Simulation summary

ytterbium titanate (Yb₂Ti₂O₇) (Fd3̄m, No. 227) was studied in PBE0, where its magnetic moment equals 0.18 μB per atom.
crednerite CuMnO₂ was studied in revPBE+D3 (remark: in its own antiferromagnetic order), where its magnetic moment equals 0.00 μB per atom.
Pb₂MnO₄ (P4̄2₁c, No. 114) was studied in PBE+U, where its magnetic moment equals 0.43 μB per atom.
Within r2SCAN0, spinel ZnFe2O4 (Fd-3m) is found to have a magnetic moment of 1.43 μB per atom.
scacchite (MnCl2) (R-3m) was studied in r2SCAN+U+rVV10 (remark: in its own antiferromagnetic order), where its magnetic moment equals 0.00 μB per atom.
Within HSEsol, LuRh₂ Laves phase is found to have a magnetic moment of 0.00 μB per atom.
Within vdW-DF3-opt2, Li3NiCoMnO6 (C2) is found to have a magnetic moment of 0.08 μB per atom.
tungsten tetrachloride (WCl₄) (C2/m, No. 12) was studied in MS2, where its magnetic moment equals 0.00 μB per atom.
Within revPBE+D3, nitinol austenite is found to have a magnetic moment of 0.00 μB per atom.
URu2Si2 (I4/mmm) was studied in RPBE (remark: in its own antiferromagnetic order), where its magnetic moment equals 0.00 μB per atom.
CoPt₃ (Pm3̄m, No. 221) was studied in HSE06, where its magnetic moment equals 0.84 μB per atom. In experiments on it, the saturation moment per atom is 0.7 μB.
Within PBE, orthorhombic iridium monosilicide is found to have a magnetic moment of 0.00 μB per atom.
BaHo2CuO5 (Pnma) was studied in HSEsol (remark: in its own antiferromagnetic order; 4f moments left out), where its magnetic moment equals 0.00 μB per atom.
Within RPBE, Nb₅Ge₃ (I4/mcm, No. 140) is found to have a magnetic moment of 0.00 μB per atom.
manganese(II) bromide (MnBr₂) (P3̄m1, No. 164) was studied in r2SCAN0 (remark: in its own antiferromagnetic order), where its magnetic moment equals 0.00 μB per atom.
Within r2SCAN+D3, C15 LaRu₂ (Fd3̄m, No. 227) is found to have a magnetic moment of 0.10 μB per atom.